Calculated properties

crystal	space group	system	functional	remark	result	experiment
MnCu$_{2}$Be	P4/mmm	-	r2SCAN	-	density 7.03 g/cm^3; E$_{coh}$ per atom 3.78 eV atom⁻¹; N(E$_{F}$) 0.292 per eV per atom	-
NbRh$_{4}$	I4/m	-	PBE	-	formation energy per atom -0.33 eV atom⁻¹	-
NV⁻ in diamond with cap Si and back Si at (0, 0, −1)% strain, 1% ¹³C and 10% ²⁹Si	-	-	r2SCAN hyperfine tensors in a cluster-correlation expansion (single nuclei)	-	inhomogeneous dephasing time T$_{2}$* 1.19 µs	-
SiO2: α-quartz with 1 B and 2 N added, and 1 O and 1 Si removed, structure b20e2f	-	-	our DFT code (PBEsol)	-	net change in energy since the start -1.26 eV	-
PbCl$_{2}$	Fm$\bar{3}$m	-	r2SCAN+rVV10, harmonic	-	lowest Γ-point optical phonon frequency (r2SCAN, negative if imaginary) 78 cm⁻¹; max. phonon frequency at q = 0 (r2SCAN, without NAC) 185 cm⁻¹; minimum r2SCAN phonon frequency at cell-doubling zone-boundary points (negative if imaginary) 33 cm⁻¹; r2SCAN most negative phonon frequency (0 if no imaginary modes) 0 cm⁻¹; highest r2SCAN phonon frequency 215 cm⁻¹; avg. phonon freq. (DFT, r2SCAN) 110 cm⁻¹	-
single-layer MoS$_{2}$ after addition of 2 C and 2 H and removal of 2 S (structure 814246)	-	-	our DFT code (PBEsol)	-	net change in energy since the start -0.15 eV	-
CsCl-type RuGa (111)	-	-	r2SCAN	-	E$_{vac}$ − E$_{F}$ 4.82 eV	-
ZrNiAl-type HfRuP (11$\bar{2}$1)	-	-	RPBE	-	RPBE-calculated nitrogen adsorption energy ΔE_N* -1.31 eV	-
BaZnSi	P4/nmm	-	PBE	-	volume 26.0 A^3/atom	BaZnSi (P63/mmc): volume = 26.90 Å³/atom (diffraction)
400 °C-annealed CdTe with a ZnTe content of 50% and phosphorus doping of 10^17.25 cm⁻³ (growth conditions: 1000 °C, anion share 0.75, 10^0 bar hydrogen)	-	-	VASP (PBEsol with hybrid band edges)	-	log10 of the hole concentration in cm⁻³ 17.60; acceptor energy level 0.0472 eV; log10 of the compensating charge concentration in cm⁻³ 15.05; solute supersaturation Δμ -0.515 eV	-
EuF$_{3}$	P6$_{3}$/m	-	a learned potential, on slabs that it relaxed and DFT didn't	-	area-weighted surface energy of the Wulff shape (MLIP-relaxed slabs, no DFT relaxation) 0.58 J m-2; relative area of the predominant {hkl} family on the equilibrium crystal shape (ECS), from MLIP-optimized slabs without DFT reoptimization 55 %; equilibrium morphology flatness from MLFF-optimised slabs without DFT re-optimisation 1; elongation of the Wulff construction from slabs optimized with a machine learning interatomic potential but not with DFT 1.28; Wulff shape sphericity (MLIP-relaxed slabs, no DFT relaxation) 0.92	-
Ge: germanium with 2 C added and 3 Ge removed, structure e70e41	-	-	our DFT code (PBEsol)	-	net change in energy since the start -0.27 eV	-
Mo(III) impurity center in a K2NaAlCl6 host	-	-	our DFT code and PySCF (periodic CASCI)	-	²E_g energy level 1.184 eV; ⁴T_2 Stokes shift 0.533 eV; emission energy E$_{em}$ 1.184 eV	-
Pt2Be	Fm-3m	(111) surface	PBE	-	E$_{vac}$ − E$_{F}$ 5.26 eV	-
HfO2: monoclinic HfO2 with 3 H added, in charge state +1, structure 62d794	-	-	our DFT code (PBEsol)	-	net change in energy since the start -0.92 eV	-
Zr6Au2O	I4/mmm	-	a learned potential, which relaxed it where DFT didn't	-	volume from machine-learning force field relaxation without DFT refinement 18.83 A^3/atom; MLIP formation energy of the MLIP-relaxed structure -0.946 eV atom⁻¹; energy above the convex hull after relaxation with a machine-learned potential alone 24 meV/atom	-
ScWN$_{3}$	R$\bar{3}$	-	r2SCAN	-	volume 11.7 A^3/atom	-
tetragonal double perovskite Ba$_{2}$YTaO$_{6}$	-	ion: Cu, by: interstitial, directions: 1	PBEsol (on a learned potential's structures, which DFT didn't relax again where its forces were small, with any size correction from that potential's own relaxations)	-	migration energy of interstitial copper 1.28 eV	-
Li$_{3}$AgTe$_{2}$	Pn$\bar{3}$m	-	r2SCAN	-	formation energy per atom -0.91 eV atom⁻¹	-
Hf$_{4}$Rh$_{4}$Hg$_{3}$	I4mm	-	r2SCAN+rVV10	-	volume 18.4 A^3/atom	-
MoIrPd$_{2}$	P2/m	-	r2SCAN	-	magnetization M 0.00 Bohr magnetons per atom	-
La$_{3}$CuSiS$_{7}$	P6$_{3}$	-	HSE06	-	calculated bandgap energy 2.67 eV	-
4H-SiC, doped with 10^17.5 cm⁻³ Al, grown at 1950 °C with anion share 0.5 and 10^−1 bar of hydrogen	-	-	our DFT code (r2SCAN)	hydrogen from H2 or its compound with the anion, whichever gives it the lower chemical potential	log10 of the hole concentration in cm⁻³ 17.09; acceptor energy level 0.160 eV; solute supersaturation Δμ -1.90 eV	-
CdB$_{2}$O$_{4}$	P6$_{3}$	-	r2SCAN	-	density 5.38 g/cm^3; energy above the lowest-energy combination of other phases 6 meV/atom; E$_{coh}$ per atom 5.80 eV atom⁻¹	-
ZrTiSb (001)	I4/mmm	-	PET-MAD (on structures that it relaxed, not DFT)	-	dissociative adsorption barrier of gas-phase H$_{2}$ (MLIP, on MLIP-relaxed structures) 0.52 eV; dissociation barrier of adsorbed H$_{2}$ (MLIP, on MLIP-relaxed structures) 0.77 eV	-
BeSi2O5	Ccc2	-	r2SCAN	-	volume 11.6 A^3/atom	-
CsBaPt4	F-43m	(111) surface	r2SCAN+rVV10	-	E$_{surf}$ 0.97 J m-2	-
YAuTe2	R-3m	-	r2SCAN+rVV10	-	magnetization M 0.00 Bohr magnetons per atom	-
K2Zn3S4	P-4m2	-	r2SCAN	-	magnetization M 0.00 Bohr magnetons per atom	-
Si: silicon with 1 C, 1 O and 2 Si added, structure 3635af	-	-	our DFT code (PBEsol)	-	net change in energy since the start 1.38 eV	-
structure with chemical formula GaSb	-	-	VASP (HSE06, coarse mesh)	-	log10(direct Auger coefficient C$_{n}$) -30.21 cm⁶/s; energy of the lowest X or L valley above the Γ valley 0.182 eV	-
Y$_{2}$CI$_{2}$	R$\bar{3}$m	-	r2SCAN+rVV10	-	volume 26.9 A^3/atom	-